First-principles data

At the B1WC level, Mo2S7TeW2 (P3m1, #156) (+1.6% uniaxial deformation along [11-20]) shows a calculated smallest direct gap of 1.855 eV.

At the r2SCANh level, scheelite GeO4Zr (+2.25% [100]/[001] shear strain) shows a calculated smallest direct gap of 5.686 eV.

According to WC, Au2Cl8CsK (C2, #5) (+3% [010]/[001] shear strain) has a calculated smallest direct gap of 1.892 eV.

At the HSE level, O5PRbTi (Pna21, #33) (P = 2.5 GPa) shows a calculated smallest direct gap of 4.873 eV and a hole mass (harmonic mean over directions) of 1.832 m_e. In the lab, O5PRbTi (Pna21) at ambient pressure shows an optical gap of 3.35 eV (along b, polarized transmission).

According to rev-vdW-DF2, 2H-SnS2 (P-3m1) (+2.4% shear strain between [1-100] and [11-20]) has a calculated smallest direct gap of 1.551 eV. In the lab, unstrained SnS2 (P-3m1) shows a smallest direct gap of 2.88 eV (optical measurement).

At the r2SCAN+D3(BJ) level, HfSe6Sn2 (R-3, #148) shows a calculated smallest direct gap of 0.767 eV.

At the HSE level, O2Sn (Fd-3m, #227) shows a calculated smallest direct gap of 3.635 eV. Experimentally, O2Sn (P42/mnm) has a band gap of 3.5 eV (n-type electrode).

According to GLLB-SC, CaO2 (I4/mmm) (at 4 GPa) has a calculated smallest direct gap of 5.839 eV.